Within MACE-MPA-0 (machine-learned potential), HfGeO4 (Pmmn) (remark: doubtful: it relaxed to a cell whose proportions differ from the given one's by over 8%) is found to have a lowest ω_opt(Γ) (< 0 if imaginary) of -113.7 cm-1.

WMoSe4 (P-6m2) (+2.25% biaxial strain in the (0001) plane) was studied in B3PW91, where its theoretical E_g^dir equals 2.065 eV. Experiment gives unstrained WMoSe4 (alloy, P63/mmc) a smallest direct gap of 1.6 eV (80 K, reflectance).

WC-type TaN was studied in SevenNet-0 (machine-learned potential) (remark: without LO-TO splitting), where its top zone-centre optical mode equals 529 cm-1.

Within GW (G0W0@PBE), trigonal SiGe (P3m1) is found to have a theoretical E_g^dir of 1.427 eV.

Within r²SCAN, cinnabar (HgS) (P3221) (biaxially strained by -3% in the (0001) plane) is found to have a theoretical E_g^dir of 1.324 eV. Measurements on unstrained HgS (red HgS, P3121) find a band gap of 2.1 eV.

Within r²SCAN, cubic In2Ge2O7 (Fd-3m) (biaxially strained by -1% in the (110) plane) is found to have a cell volume per atom of 10.4 A^3/atom. In the lab, unstrained In2Ge2O7 (C2/m) shows a volume of 12.54 Å³/atom (diffraction).

Within HSE06@PBE, rhombohedral Na2NbNO6 (R32) (5 GPa) is found to have a theoretical bandgap energy of 3.21 eV.

cubic GaAlO3 (Pm-3m) was studied in r²SCAN, where its bulk modulus equals 190 GPa.

Pb2TiSnO6 (Amm2) was studied in SevenNet-0 (machine-learned potential), where its cell volume per atom equals 13.9 A^3/atom.

hexagonal ZnSiN2 (P-6m2) (6 GPa) was studied in DFT-LDA, where its cell volume per atom equals 10.7 A^3/atom.

tetragonal Hf2Rh3Zn3 (P4mm) was studied in PET-OMAD-S (machine-learned potential), where its formation energy from the elements equals -0.55 eV/atom.

rhombohedral ScInN2 (R-3m) (biaxially strained by +2% in the (10-10) plane) was studied in MACE-MPA-0 (machine-learned potential), where its lowest ω_opt(Γ) (< 0 if imaginary) equals 75.93 cm-1.

Within DFT-LDA, tetragonal RuCuAl2 (P4/mmm) is found to have an electronic density of states near the Fermi level (within about 0.2 eV) of 0.299 states/eV per atom and a mean Fermi velocity ⟨v_F⟩ of 6.678 10⁵ m/s.

Within r2SCAN+D3(BJ), trigonal IrTe2 (P-3m1) (biaxially strained by -0.75% in the (11-20) plane) is found to have an a of 3.922 Å, a c lattice constant of 5.368 Å, a theoretical density of 10.32 g cm⁻³, a ⟨d_NN⟩ of 2.650 Å, a smallest first-neighbour distance of tellurium of 2.650 Å and a d_max from Te to its first coordination shell of 2.652 Å. When unstrained IrTe2 (CdI2 type, P-3m1) is measured, a = 3.93, c = 5.393 Å. When unstrained IrTe2 (P-3m1) is measured, the density is 10.3 g/cm³ (X-ray density).

tetragonal Sr2TiIrS6 (I4/m) (3 GPa) was studied in GGA-PBE, where its a equals 6.223 Å, its c lattice constant equals 10.41 Å, its theoretical density equals 5.004 g cm⁻³, its ⟨d_NN⟩ equals 2.487 Å, its smallest first-neighbour distance of iridium equals 2.341 Å and its d_max from Ir to its first coordination shell equals 2.499 Å.

cubic Al5ZnO8 (F-43m) was studied in GGA-PBEsol, where its formation energy from the elements equals -2.72 eV/atom.

Within HSE06@PBE, rhombohedral MoSe2 (R3m) (with the lattice vectors of MoS2) is found to have a theoretical E_g^dir of 2.000 eV. As measured, unstrained MoSe2 (2H, P63/mmc) has a smallest direct gap of 1.69 eV (single crystal, 77 K, A exciton series limit, E perpendicular to c, exciton absorption series).

Within rigid-ion Morse (force field), tetragonal Ba3SnTi2O9 (P4/mmm) (under uniaxial strain of +1.6% in the [001] direction, other dimensions fixed) is found to have a strain energy per atom of 2.464 meV per atom and a uniaxial stress (tension positive) of 3.630 GPa.

Within GGA-PBEsol, orthorhombic Ti2NbVO8 (Cmm2) (6 GPa) is found to have a cell volume per atom of 10.3 A^3/atom.

Within SevenNet-l3i5+D3(BJ) (machine-learned potential), hexagonal Be2ScN2Cl (P-6m2) is found to have a Voigt–Reuss–Hill shear modulus of 78.30 GPa, an aggregate Young's modulus Y (VRH) of 204.4 GPa, a C11 of 287.0 GPa, a C12 of 119.8 GPa, a C13 of 76.68 GPa and a C33 of 470.5 GPa.

Within r²SCAN, rutile NiF2 (biaxially strained by -1.6% in the (001) plane) is found to have a strain perpendicular to the (001) plane of 1.414 %.

trigonal Li2SnN2 (P-3m1) was studied in GGA-PBEsol (remark: without LO-TO splitting), where its top zone-centre optical mode equals 573 cm-1.

cubic GaP (F-43m) (with the lattice vectors of GaAs) was studied in GGA-PBE, where its optical birefringence (extraordinary minus ordinary) equals 0.000.

monoclinic Ag5In4Sn (Cm) (biaxially strained by -2% in the (010) plane) was studied in PET-MAD-S 1.6 (machine-learned potential), where its strain energy per atom equals 3.018 meV per atom and its avg. in-plane stress (+ = tension) equals -1.107 GPa.

Within PET-OMAD-S (machine-learned potential), rhombohedral SnSi4Ge5 (R3m) is found to have a cell volume per atom of 22.5 A^3/atom.

orthorhombic Sn2WMoSe8 (Imm2) (-2.4% [001] uniaxial strain) was studied in r2SCAN+rVV10, where its d_max from Mo to its first coordination shell equals 2.590 Å and its average lateral strain equals 0.688 %.

cubic CsAu (Pm-3m) was studied in GGA-PBE, where its m_e* equals 0.27 mₑ.

Within Stillinger-Weber (force field), hexagonal GaN (biaxially strained by +1.2% in the (0001) plane) is found to have a lowest ω_opt(Γ) (< 0 if imaginary) of 171.2 cm-1.

Within HSE06+D3(BJ), wurtzite BAs (P63mc) is found to have a theoretical E_g^dir of 2.906 eV. Experiment gives BAs (F-43m) a smallest direct gap of 4.12 eV (298 K, ellipsometry).

monoclinic RuPd2NiSi4 (Pm) (+2.4% [100] uniaxial strain) was studied in GGA-PBEsol, where its theoretical bandgap energy equals 0.00 eV.

tetragonal SnGeO4 (I41md) (biaxially strained by +1.5% in the (001) plane) was studied in r²SCAN, where its m_e* equals 0.22 mₑ.

Within GGA-PBEsol, orthorhombic WMoO6 (Imma) (4.5 GPa) is found to have a theoretical bandgap energy of 0.18 eV.